DFT results

Within AM05, NiMnSb (space group I4̄m2, No. 119) (remark: not the ground state) is found to have a magnetic moment per atom of 0.00 μB/atom. In the lab, NiMnSb (F-43m) shows a saturation moment per atom of 1.34 μB (polycrystal, 5 K, SQUID magnetometry).